* MnIr2 (Pnma): GGA-PBE V/N 13.7 Å3/atom
* MnFeVO6 (P-421m): r²SCAN+U V/N 9.7 Å3/atom
* rutile FeF2 (P42/mnm): r²SCAN+U+rVV10 V/N 12.1 Å3/atom [expt.: volume 12.17 Å³/atom (diffraction)]
* KSr3GeCl3 (Pm-3m): HSEsol V/N 29.8 Å3/atom
* LuVO4 (P4/nbm): r²SCAN V/N 11.2 Å3/atom [expt.: LuVO4 (I41/amd): volume 12.80 Å³/atom (298 K, diffraction)]
* ordered Mg0.5Zn0.5S (Pna21): r²SCAN V/N 21.1 Å3/atom
* TbPdGe2 (Immm): r²SCAN V/N 19.3 Å3/atom
* BaCr2O4 (P21/m): r²SCAN V/N 13.4 Å3/atom [expt.: BaCr2O4 (Pmmn): volume 13.37 Å³/atom (diffraction)]
* Sr2Mg(BO3)2 (C2/m): r²SCAN+rVV10 V/N 11.2 Å3/atom [expt.: volume 11.35 Å³/atom (113 K, diffraction)]
* NaSrCdBi (F-43m): r²SCAN V/N 31.1 Å3/atom
* LiSr2MnN4 (Cmc21): r²SCAN V/N 13.8 Å3/atom
* LaCuSb (P63/mmc): r²SCAN V/N 24.8 Å3/atom